ZrTe<sub>2</sub> (P-3m1), -0.5% isotropic strain within the (0001) plane; PBE+D3(BJ); average DOS within approximately ±0.2 eV of the Fermi level: 0.343 states/eV per atom; average electron speed at the Fermi level: 5.508 10⁵ m/s; E<sub>strain</sub>: 0.530 meV atom⁻¹; avg. in-plane stress (+ = tension): -0.439 GPa
NbSnS<sub>4</sub>, free-standing 2D crystal; LDA; E<sub>vac</sub> − E<sub>F</sub>: 6.04 eV
Ag2Te (F-43m), at 1 GPa; PET-MAD-S 1.6 (machine-learned potential); cell volume per atom: 23.7 Å³/atom [experimental value: Ag2Te (P21/c) at ambient pressure: volume = 22.58 Å³/atom (295 K, diffraction)]
Hf4TiC2N3 (R3m), -1.5% uniaxial strain along [0001]; PET-MAD-S 1.6 (machine-learned potential); E<sub>strain</sub>: 2.818 meV atom⁻¹; axial stress under uniaxial loading (tensile positive): -5.172 GPa
pyrochlore La<sub>2</sub>Ti<sub>2</sub>O<sub>7</sub> (Fd-3m), +3% biaxial strain in (110), no Poisson relaxation; PET-MAD-S 1.6+D3(BJ) (machine-learned potential); E<sub>strain</sub>: 29.63 meV atom⁻¹; avg. in-plane stress (+ = tension): 11.45 GPa
BaAlSi (P-6m2), -1% biaxial strain in the (0001) plane; PET-OMAD-S (machine-learned potential); wavenumber of the lowest-lying optical phonon at the Brillouin zone centre (negative if imaginary): 96.12 1/cm
ordered Pt<sub>3</sub>Sb<sub>0.5</sub>P<sub>0.5</sub> (I4mm); LDA; average DOS within approximately ±0.2 eV of the Fermi level: 0.405 states/eV per atom
CuIO3 (P63); PBEsol (remark: doubtful); conduction-band effective mass: 0.78 mₑ
WVS4 (P-6m2), +1% uniaxial strain along [1-100]; PBE+D3(BJ); unit-cell parameter a: 3.168 angstrom; length of lattice vector c: 11.84 angstrom; density: 5.895 g/cm^3; mean NN distance: 2.374 angstrom; shortest S nearest-neighbour distance: 2.343 angstrom; longest S–neighbour distance in the first coordination sphere: 2.412 angstrom
KLaTi<sub>2</sub>O<sub>6</sub> (Fm-3m); PBE; cell volume per atom: 12.2 Å³/atom
Sc<sub>2</sub>InGaS<sub>6</sub> (R3); MACE-MPA-0 (machine-learned potential); wavenumber of the lowest-lying optical phonon at the Brillouin zone centre (negative if imaginary): 74.72 1/cm
Ba<sub>2</sub>SrTi<sub>3</sub>O<sub>9</sub> (Cmm2), -1.2% isotropic strain within the (010) plane; PBEsol; cell volume per atom: 12.2 Å³/atom
CrFeGa2 (P4/mmm), +2.4% uniaxial strain along [110], other dimensions held; PBE; computed energy gap: 0.00 eV
ordered Ga<sub>0.25</sub>Al<sub>0.75</sub>N (Cc); HSE06 (remark: doubtful: it includes the strain energy of another functional's geometry); relative energy E<sub>rel</sub> (reference: Pm ordering): -0.395 meV atom⁻¹
FeCoB<sub>2</sub> (Amm2); MS2; average DOS within approximately ±0.2 eV of the Fermi level: 0.545 states/eV per atom; average electron speed at the Fermi level: 2.748 10⁵ m/s; near-E<sub>F</sub> spin polarization: -21.48 %; largest single-site spin moment (m<sub>max</sub>): 1.116 Bohr magnetons
MoSSe (P-6m2); PBE+D3(BJ); unit-cell parameter a: 3.210 angstrom; length of lattice vector c: 12.40 angstrom; density: 6.211 g/cm^3; mean NN distance: 2.464 angstrom; shortest Mo nearest-neighbour distance: 2.413 angstrom; longest Mo–neighbour distance in the first coordination sphere: 2.515 angstrom
AgCuAl (P3m1), pressure: 3 GPa; r2SCAN; wavenumber of the lowest-lying optical phonon at the Brillouin zone centre (negative if imaginary): 82.91 1/cm
TlSbS<sub>3</sub> (Pnma); MACE-MPA-0 (machine-learned potential); cell volume per atom: 25.4 Å³/atom
Ba2YNbO6 (Fm-3m); PBEsol; cell volume per atom: 14.9 Å³/atom [experimental value: volume = 14.99 Å³/atom (diffraction)]
Au<sub>3</sub>Cd (Pm-3m), pressure: 3 GPa; PBE; unit-cell parameter a: 4.177 angstrom; density: 16.02 g/cm^3; mean NN distance: 2.954 angstrom; shortest Cd nearest-neighbour distance: 2.954 angstrom; longest Cd–neighbour distance in the first coordination sphere: 2.954 angstrom; ΔV/V: -2.364 %
ordered MoS<sub>0.25</sub>Se<sub>1.75</sub> (P3m1), -1% isotropic strain within the (0001) plane; rev-vdW-DF2; cell volume per atom: 19.8 Å³/atom
CdMg<sub>2</sub>ZnS<sub>3</sub>Se (Cm), -2.4% isotropic strain within the (001) plane; SevenNet-0+D3(BJ) (machine-learned potential); E<sub>strain</sub>: 4.467 meV atom⁻¹; avg. in-plane stress (+ = tension): -1.313 GPa
SrAgAs (P6<sub>3</sub>/mmc); PET-MAD-S 1.6 (machine-learned potential); cell volume per atom: 24.8 Å³/atom [experimental value: volume = 24.55 Å³/atom (diffraction)]
PbAl<sub>2</sub>ZrO<sub>6</sub> (P4/mmm); SevenNet-0 (machine-learned potential) (remark: without LO-TO splitting); top zone-centre optical mode: 852 1/cm
WMoSeTe<sub>3</sub> (P3m1), -1% isotropic strain within the (0001) plane; rev-vdW-DF2; E<sub>strain</sub>: 2.654 meV atom⁻¹; avg. in-plane stress (+ = tension): -1.726 GPa
NaSbF<sub>6</sub> (Fm-3m), under uniaxial strain of +1.6% in the [110] direction, other dimensions fixed; RPBE; conduction-band effective mass: 0.96 mₑ
linnaeite (Co<sub>3</sub>S<sub>4</sub>), shear strain of +3.6% between the [110] and [001] directions; r2SCAN; average DOS within approximately ±0.4 eV of the Fermi level: 0.652 states/eV per atom
ordered In<sub>0.25</sub>Al<sub>0.75</sub>N (P-6m2); PBE; unit-cell parameter a: 3.461 angstrom; length of lattice vector c: 8.929 angstrom; density: 4.514 g/cm^3; mean NN distance: 1.998 angstrom
ZrPtS<sub>4</sub> (P2/m); PET-MAD-S 1.6+D3(BJ) (machine-learned potential) (remark: without LO-TO splitting); top zone-centre optical mode: 338 1/cm
Ba<sub>2</sub>SnZrO<sub>6</sub> (P4/mmm); HSE06@PBE; computed energy gap: 3.96 eV [experimental value: BaZr0.5Sn0.5O3 (alloy, Pm-3m): band gap = 4.2 eV (UV-vis diffuse reflectance at room temperature)]
spinel MgRh<sub>2</sub>O<sub>4</sub> (Fd-3m); CHGNet 0.3.0 (machine-learned potential); aggregate compressional wave velocity V<sub>P</sub>: 5.394 km s⁻¹; isotropic aggregate V<sub>S</sub>: 2.197 km s⁻¹; elastic Debye temperature θ<sub>D</sub>: 327.1 K
PbAlS<sub>2</sub>F (P4/mmm); PET-MAD-S 1.6 (machine-learned potential); VRH shear modulus G: 63.19 GPa; Hill-averaged Young's modulus: 154.4 GPa; elastic stiffness c11: 171.3 GPa; elastic stiffness c12: 66.26 GPa; elastic stiffness c13: 41.31 GPa; elastic stiffness c33: 192.8 GPa